{"formula": "InPS4", "sg": "I-4", "xc": "G0W0 with the Bethe-Salpeter equation (from r²SCAN)", "remark": "estimated for the indirect exciton, with the direct one at 3.79 eV", "calculated G0W0+BSE optical gap [eV]": 3.61, "observed": "band gap = 3.44 eV"}